Mg2Si (space group Fm-3m) (+2.4% uniaxial strain along [111], other dimensions held) was studied in GW (G0W0@PBE), where its theoretical smallest direct gap equals 2.139 eV. Experiment gives unstrained Mg2Si (antifluorite, Fm-3m) a smallest direct gap of 2.27 eV (E0 transition at k = 0, tentative assignment, electroreflectance).

Within DFT (r2SCAN), B20 RuSi is found to have a theoretical smallest direct gap of 0.414 eV. Experimentally, it has a band gap of 0.31 eV (activated resistivity).

Within B3LYP, Mg2Ge5ZnO8 (space group P4mm) (at 0.5 GPa) is found to have a theoretical smallest direct gap of 2.441 eV and a median energy of optical transitions of 7.466 eV.

Within evGW0@r²SCAN, Ga<sub>2</sub>Se<sub>4</sub>Zn (space group Fd-3m, No. 227) is found to have a theoretical smallest direct gap of 1.698 eV. Experimentally, Ga2Se4Zn (defective stannite, I-42m) has a band gap of 2.44 eV (single crystal, 0 K, temperature-dependent optical absorption).

Within r²SCANh, BaSrCl4 (space group P4/mmm) is found to have a theoretical smallest direct gap of 6.421 eV.

Within MS2, HfRb<sub>4</sub>S<sub>4</sub> (space group I-42m, No. 121) is found to have a theoretical smallest direct gap of 2.912 eV.

Within PBE0, AlMg<sub>2</sub>NaSe<sub>4</sub> (space group I-42m, No. 121) (with the lattice vectors of Mg<sub>2</sub>AgAlSe<sub>4</sub>) is found to have a theoretical smallest direct gap of 4.510 eV.

FNbO<sub>3</sub>Tl<sub>2</sub> (space group I4mm, No. 107) (uniaxially strained by -0.5% along [100]) was studied in SCAN+rVV10, where its theoretical smallest direct gap equals 2.974 eV.

Within HSEsol, Se<sub>2</sub>W (space group P-6m2, No. 187) (pressurized to 1 GPa) is found to have a theoretical smallest direct gap of 1.960 eV. As measured, Se2W (P63/mmc) has a smallest direct gap of 1.69 eV (as the energy of the A exciton, extrapolated to 0 K, by reflectance contrast spectroscopy, on a flake 20 nm thick).

Within r²SCAN50, BiHKTl (space group P3m1, No. 156) (remark: doubtful) is found to have a theoretical smallest direct gap of 1.798 eV.

ordered Ge<sub>1.5</sub>Si<sub>1.5</sub>N<sub>4</sub> (space group R3, No. 146) (uniaxially strained by +1.5% along [0001]) was studied in evGW@r²SCAN, where its theoretical smallest direct gap equals 5.552 eV.

Within hybrid DFT (HSE06), Br<sub>2</sub>I<sub>4</sub>In<sub>2</sub>Zr (space group C2/m, No. 12) is found to have a theoretical smallest direct gap of 2.546 eV.

Ga<sub>3</sub>SbSe<sub>6</sub> (space group P2<sub>1</sub>/m, No. 11) (with the lattice vectors of SbAs<sub>3</sub>Se<sub>6</sub>) was studied in evGW@r²SCAN, where its theoretical smallest direct gap equals 1.729 eV.

Br<sub>12</sub>Pb<sub>3</sub>Rb<sub>4</sub>Sn (space group I4/m, No. 87) (with the lattice vectors of Cs<sub>4</sub>SnPb<sub>3</sub>Br<sub>12</sub>) was studied in DFT (r2SCAN), where its theoretical smallest direct gap equals 1.975 eV.

Within HSE06@PBE, HfZrO2Se2 (space group Pmm2) is found to have a theoretical smallest direct gap of 1.840 eV.

Within DFT (r2SCAN), CuSiBiS (space group R3m) is found to have a theoretical smallest direct gap of 0.723 eV.